First-principles data

Task: estimate the r2SCAN meta-GGA result for VW<sub>3</sub>Si<sub>8</sub> (Immm, orthorhombic).
Answer: lattice constant a 4.511 Å, lattice constant b 7.796 Å, lattice constant c 9.025 Å, density 8.656 g/cm³ and mean distance to the nearest neighbour 2.568 Å

Q: What does rigid-ion Morse (force field) give for cubic barium titanate (Pm-3m, cubic) (ε_[001] = +1%, uniaxial)?
A: The volume is 12.9 Å³ per atom.
When unstrained BaTiO3 (Pm-3m) is measured, the volume is 12.87 Å³/atom (diffraction).

Q: What does SevenNet-0 (machine-learned potential) give for Cu<sub>2</sub>GaScO<sub>4</sub> (P-3m1, trigonal) (remark: without LO-TO splitting)?
A: The top optical phonon is 702 cm⁻¹.

Q: What does r2SCAN meta-GGA give for a sheet of ZrSnS2Se2?
A: The calculated smallest direct gap is 0.772 eV.

Q: What does DFT-LDA give for KScTi<sub>2</sub>O<sub>6</sub> (Amm2, orthorhombic) (remark: doubtful: it includes the strain energy of another functional's geometry)?
A: The energy of formation is -3.25 eV per atom.

Q: What does DFT (PBE) give for CsRbLu2Se4 (P-1) (P-1 order)?
A: The energy of formation is -1.69 eV per atom.

Task: estimate the DFT (PBE) result for MgHgZnTe<sub>3</sub> (P3m1, trigonal) (ε<sub>biax</sub> = -3% in the (0001) plane).
Answer: energy relative to the unstrained cell 13.54 meV/atom and mean in-plane stress, positive in tension -2.200 GPa

Task: estimate the DFT (PBE) result for HfO2 (Pca21) (+2% uniaxial strain along [100]).
Answer: longest distance from O to its first shell of neighbours 2.335 Å and mean transverse strain -0.363 %

Q: What does PET-MAD-S 1.6 (machine-learned potential) give for Li6SbBi (P-6m2)?
A: The energy of formation is -0.69 eV per atom.

Task: estimate the revPBE+D3 result for trigonal Se (P3221) (-2.25% uniaxial strain along [11-20]).
Answer: mean electron mass 0.12 electron masses

Q: What does PET-OMAD-S (machine-learned potential) give for HgCdS2 (P63mc)?
A: The energy of formation is -0.41 eV per atom.

Q: What does DFT-LDA give for ZnIn<sub>2</sub>SiO<sub>6</sub> (I4/m, tetragonal) (remark: doubtful)?
A: The hole mass (harmonic mean over directions) is 1.365 m_e.

Q: What does DFT (PBEsol) give for triiron tetraselenide (Fe<sub>3</sub>Se<sub>4</sub>) (C2/m, monoclinic) (ε<sub>biax</sub> = +1.6% in the (010) plane)?
A: The net moment is 0.59 μB per atom.
When unstrained Fe3Se4 (C2/m) is measured, the saturation moment per atom is 0.09857 μB (experimental value quoted from Adachi 1961).

Q: What does GFN1-xTB (tight binding) give for ordered Hf<sub>0.25</sub>Zr<sub>0.75</sub>Se<sub>2</sub> (P-3m1, trigonal) (remark: doubtful: it relaxed to a cell whose proportions differ from the given one's by over 8%)?
A: The volume is 24.7 Å³ per atom.

Q: What does DFT (PBEsol) give for ordered In<sub>0.25</sub>Ga<sub>0.75</sub>As (Amm2, orthorhombic) (remark: without LO-TO splitting)?
A: The top optical phonon is 253 cm⁻¹.

Task: estimate the PET-OMat-S (machine-learned potential) result for TiNbAlC (P-3m1, trigonal).
Answer: volume 14.4 Å³ per atom

Q: What does r2SCAN meta-GGA give for barium zinc oxysulfide (BaZnOS) (Cmcm, orthorhombic)?
A: The longest distance from S to its first shell of neighbours is 2.325 Å.

Task: estimate the DFT-LDA result for Ba<sub>2</sub>PCl (R-3m, rhombohedral) (ε_[1-100] = +3%, uniaxial).
Answer: volume 32.9 Å³ per atom
When unstrained Ba2PCl (R-3m) is measured, the volume is 35.15 Å³/atom (diffraction).

Task: estimate the r2SCAN meta-GGA result for RbPb2O6I (Fm-3m) (remark: doubtful).
Answer: hole mass (harmonic mean over directions) 2.863 m_e

Task: estimate the MACE-MPA-0+D3(BJ) (machine-learned potential) result for ordered W<sub>0.5</sub>Mo<sub>0.5</sub>SeTe (P-6m2, hexagonal).
Answer: bulk modulus 42 GPa

Q: What does DFT (PBEsol) give for ordered Hg<sub>0.5</sub>Zn<sub>0.5</sub>S (P2, monoclinic)?
A: The lattice constant a is 6.815 Å, the lattice constant b is 3.893 Å, the lattice constant c is 8.955 Å, the density is 6.922 g/cm³, the mean distance to the nearest neighbour is 2.378 Å and the β of the conventional cell is 90.09 °.

Task: estimate the MACE-MPA-0+D3(BJ) (machine-learned potential) result for ordered W<sub>0.75</sub>Mo<sub>0.25</sub>S<sub>1.75</sub>Se<sub>0.25</sub> (P3m1, trigonal) (ε<sub>biax</sub> = +1% in the (0001) plane).
Answer: volume 18.5 Å³ per atom

Q: What does DFT (PBEsol) give for PbNdV<sub>2</sub>O<sub>5</sub> (P4/mmm, tetragonal) (remark: doubtful: the cells may be in different spin or electronic states, so their differences needn't come from the stated change)?
A: The density of states within about 0.2 eV of the Fermi level is 1.002 states/eV per atom and the spin polarisation near the Fermi level is 59.19 %.

Q: What does MS2 give for a two-dimensional structure of WSSe (remark: doubtful)?
A: The electron affinity is 3.39 eV.

Task: estimate the GW (G0W0 from PBEsol) result for ordered ScIn<sub>0.5</sub>Al<sub>0.5</sub>O<sub>3</sub> (R3, rhombohedral).
Answer: calculated band gap 5.50 eV

Q: What does DFT-LDA give for ordered Hf<sub>0.5</sub>Ti<sub>0.5</sub>O<sub>2</sub> (I4<sub>1</sub>md, tetragonal) (ε<sub>biax</sub> = +2.25% in the (001) plane)?
A: The hole mass (harmonic mean over directions) is 4.192 m_e, the energy relative to the unstrained cell is 13.49 meV/atom and the mean in-plane stress, positive in tension is 8.349 GPa.

Q: What does r2SCAN meta-GGA give for TiNbGe<sub>4</sub> (F222, orthorhombic)?
A: The energy of formation is -0.35 eV per atom.

Task: estimate the PBE+D3(BJ) result for ordered Cd<sub>0.5</sub>Hg<sub>0.5</sub>I<sub>2</sub> (P-4m2, tetragonal).
Answer: elastic constant C13 10.63 GPa, elastic constant C33 15.16 GPa, elastic constant C44 6.90 GPa and Poisson's ratio (Hill average) 0.322

Q: What does DFT (PBE) give for bcc Fe (Im-3m)?
A: The volume is 11.4 Å³ per atom.
In experiments on it, the volume is 11.78 Å³/atom (298 K, diffraction).

Task: estimate the SevenNet-l3i5 (machine-learned potential) result for YSc2N3 (Immm) (+1% uniaxial strain along [100], other dimensions held).
Answer: energy relative to the unstrained cell 1.348 meV/atom and uniaxial stress, positive in tension 3.375 GPa

Task: estimate the PBE+D3(BJ) result for arsenic (As) (C2/m, monoclinic) (remark: doubtful).
Answer: energy relative to the Pm-3m structure 2.97 meV/atom

Task: estimate the DFT (PBE) result for LaNiGa2 (Cmmm) (+1.2% uniaxial strain along [010]).
Answer: density of states within about 0.2 eV of the Fermi level 0.716 states/eV per atom, energy relative to the unstrained cell 1.013 meV/atom and uniaxial stress, positive in tension 1.563 GPa